Within DD-r2SCANH, Li2TlNbO4 in I-42m is found to have a theoretical smallest direct gap of 5.264 eV.
SiO2 in Fd-3m was studied in HSE06@PBE, where its theoretical smallest direct gap equals 7.218 eV. As measured, SiO2 (P42/mnm) has an optical gap of 8.75 eV (single crystal, 290 K, optical absorption threshold).
Within DFT-r2SCAN, WMo3S7Se in P3m1 is found to have a theoretical smallest direct gap of 1.190 eV.
MgZn3Te4 in P-43m was studied in DFT-HSE06, where its theoretical smallest direct gap equals 2.299 eV. When MgZn3Te4 (alloy, F-43m) is measured, the band gap is 2.4 eV (UV-vis-NIR transmittance).
Within LDA (VWN), NiAs-type MgTe in P63/mmc (+4.5% biaxial strain in the (0001) plane) is found to have a theoretical smallest direct gap of 0.764 eV. Experiment gives unstrained MgTe (F-43m) a band gap of 3.6 eV.
Within HSE06+D3, VNO2Cl6 in Cmmm is found to have a theoretical smallest direct gap of 1.791 eV.
LaF3 in P63/mmc was studied in QSGW, where its theoretical smallest direct gap equals 12.80 eV and its median energy of the optical transitions equals 18.42 eV. When LaF3 (P-3c1) is measured, the band gap is 9.7 eV.
BaSiV2O8 in P-3m1 was studied in HSE12, where its theoretical smallest direct gap equals 4.941 eV.